r2SCAN meta-GGA predicts that Ta2W [I4/mmm] has a bulk modulus B of 233 GPa.

DFT (PBEsol) predicts that TaRhNi [P63/mmc] (remark: doubtful) has a mean density of states in a window of roughly ±0.2 eV centred on EF of 0.415 states/eV per atom.

HSE06 hybrid DFT predicts that InAl3As2Sb2 [R3m] (+1.5% biaxial strain in the (0001) plane) has an out-of-plane strain ε⊥ for the (0001) orientation of -0.762 %.

PET-OMat-S (machine-learned potential) predicts that Sr4GeTeI2 [P2/m] has a V/N of 39.6 Å3/atom.

r²SCANh predicts that Mg2CdZnSe4 [P-4m2] (-1% biaxial strain in the (110) plane) has a calculated electronic band gap of 2.77 eV.

PET-OMat-S (machine-learned potential) predicts that CrAu3 [Pm-3m] has a polycrystalline P-wave velocity of 3.099 km/s, a transverse elastic wave velocity in the polycrystal of 1.204 km/s and a ΘD (elastic) of 156.9 K.

DFT-LDA gives Mg2ZnIn [Cmmm] (on the lattice of Mg2AuIn) a mean density of states in a window of roughly ±0.2 eV centred on EF of 0.396 states/eV per atom.

HSE06 hybrid DFT predicts that TiPdNiAu [I-4m2] has a mean density of states in a window of roughly ±0.2 eV centred on EF of 0.295 states/eV per atom and a Fermi velocity averaged over the Fermi surface of 6.021 10⁵ m/s.

HSE06 hybrid DFT predicts that SbSO [I4/mmm] (remark: doubtful) has a calculated electronic band gap of 0.38 eV.

PET-MAD-S 1.6 (machine-learned potential) gives BaCa3Ge8 [R32] (remark: without LO-TO splitting) a highest Γ-point phonon frequency of 242 cm^-1.

rVV10 predicts that bismuth selenide iodide (BiSeI) [P63mc] (remark: without LO-TO splitting) has a highest Γ-point phonon frequency of 167 cm^-1. Experiment gives BiSeI (Pnma) a highest zone-centre phonon of 181 cm⁻¹ (film, Raman).

r²SCAN+SOC gives Ir2CuZn4 [Cmmm] a formation energy from the elements of -0.26 eV per atom.